First-principles data

compound; space group; theory; remark; mean atomic volume [A^3/atom]; experimental value
AgAuAl; Fmm2; DFT (r2SCAN); -; 16.5; -
HgZn₂S₃; Cmc2₁; DFT (PBEsol); -; 21.1; -
Ba₂AgSbO₆; I4/m; MACE-MPA-0 (machine-learned potential); -; 15.7; -
hexagonal Laves phase MgIr₂; -; MACE-MPA-0 (machine-learned potential); -; 16.3; volume = 16.17 Å³/atom (diffraction)
MgScIr₂Ga₂; P-3m1; PET-OMat-S (machine-learned potential); -; 16.0; -
NaLa₂TlSe₄; P2/m; PET-OMat-S (machine-learned potential); -; 31.2; -
Ba₂Ru₂AsP; Imma; PET-OMat-S (machine-learned potential); -; 28.8; -
CsH2AsO4; Fdd2; DFT (r2SCAN); -; 15.9; volume = 15.72 Å³/atom (diffraction)
BaCuBSe₃; C2/m; DFT (PBEsol); -; 23.4; -
La₈As₄Sb₃P; I4/mmm; PET-MAD-S 1.6 (machine-learned potential); -; 31.2; -
Ba3In2Ge4; C2/m; PET-OMat-S (machine-learned potential); -; 30.2; -
Li₅Sc₃; Cmmm; DFT-LDA; -; 19.3; -
Ca2Sn2TeSeO12; C2; DFT (r2SCAN); -; 13.1; -
RhCo₂Al₃; P4/mmm; DFT (r2SCAN); -; 12.0; -
NbCo₂Ni₂Ag; Imm2; DFT-LDA; doubtful; 11.8; -
cadmium metastannate (CdSnO₃); R-3c; MACE-MPA-0 (machine-learned potential); -; 12.7; -
VFeGa; I4mm; DFT (PBEsol); -; 12.1; -
Ru₂PtNiAl₄; R-3m; r2SCAN+rVV10; -; 13.0; -
Mg₆GeO₈; Fm-3m; MACE-MPA-0 (machine-learned potential); -; 10.2; -
Nb₃GaN; Cmcm; hybrid DFT (HSE06); -; 14.3; -
Pt₁₂SiGe₃; Cm; PET-OMat-S (machine-learned potential); -; 15.6; -
Sr2SnS3; C2/c; r2SCAN+rVV10; -; 26.7; -
Sc₄Ni₆SnGe₃; Pm; MACE-MPA-0 (machine-learned potential); -; 15.6; -
HfTiInAl; I4/mmm; r2SCAN+rVV10+SOC; -; 18.5; -
AuGaTe₃; P-1; PET-OMat-S (machine-learned potential); -; 32.8; -
Zr6GeBi2; P-62m; DFT (r2SCAN); -; 22.7; -
Ba₂CaRuFe₂O₉; P-3m1; DFT (r2SCAN); -; 12.2; -
Sc₈RuPtPd₄Zn₂; C2/m; DFT (PBEsol); -; 17.3; -
scandium oxide chloride (ScOCl); Pmmn; HSE06+D3; -; 18.9; -
Ti4Zr2CoRh5; I4/mmm; DFT (PBEsol); -; 15.1; -
HfZrNi₂GaSb; Fdd2; SevenNet-l3i5 (machine-learned potential); -; 18.5; -
Hf3Mn2Pd; P4/mmm; DFT (r2SCAN); -; 16.3; -